Crystal & Symmetry & System & Method & Volume [Å³ per atom] & observed \\
\hline
LaNbSi & P4/nmm & - & PBEsol & 22 & - \\
ordered Ge0.5Si0.5S2 & I-4 & - & r2SCAN+rVV10 & 22 & - \\
S1 Te1 Zr1 & P3m1 & - & r2SCAN+rVV10 & 27 & - \\
Sr2Ti3O8 & C2/m & - & r2SCAN & 13 & - \\
Co1 O2 Sr1 & Cmcm & - & r2SCAN & 14 & - \\
BaSr3Ga8(SeO3)16 & P1 & - & HSE06 & 14 & - \\
Bi2 Th1 & Pnma & - & r2SCAN & 32 & Bi2 Th1 (P4/nmm): volume = 31.27 Å³/atom (diffraction) \\
Li2 O3 Pt1 & Fddd & spin-unpolarized & r2SCAN & 9 & - \\
Ac1 Nb1 O4 & Cmc21 & - & r2SCAN & 14 & - \\
Fe1 Li1 Mn1 O4 & Imma & - & r2SCAN+U & 10 & - \\
Hf3 O8 Sn1 & P-1 & - & r2SCAN+rVV10 & 12 & - \\
B1 Ni1 W1 & Pnma & - & r2SCAN & 10 & - \\
Ba1 Ge1 O4 Pb1 & P212121 & - & r2SCAN & 17 & - \\
PdAg6 & R-3m & - & PBEsol & 16 & - \\
Ga5 Pt3 Sr2 & Ibam & - & r2SCAN & 20 & - \\
Rb3Mo15Se17 & P63/m & - & r2SCAN & 24 & volume = 23.38 Å³/atom (diffraction) \\
O3 Ru1 Y1 & Pnma & - & r2SCAN & 11 & - \\
Cu16 Fe7 Mn1 Se32 Sn8 & I-42m & - & r2SCAN & 23 & - \\
In1 La2 & P-6m2 & - & r2SCAN & 33 & - \\
Si1 Te1 & R3m & - & optB86b-vdW & 25 & - \\
Ba4 Bi1 O6 & R-3c & - & r2SCAN & 19 & - \\
HoTe3 & Cmcm & - & r2SCAN+rVV10 & 30 & volume = 29.07 Å³/atom (300 K, diffraction) \\
Fe4GaAl3 & Pmmm & - & r2SCAN & 13 & - \\
PrCuGa3 & I4mm & - & r2SCAN+rVV10 & 18 & volume = 18.58 Å³/atom (293 K, diffraction) \\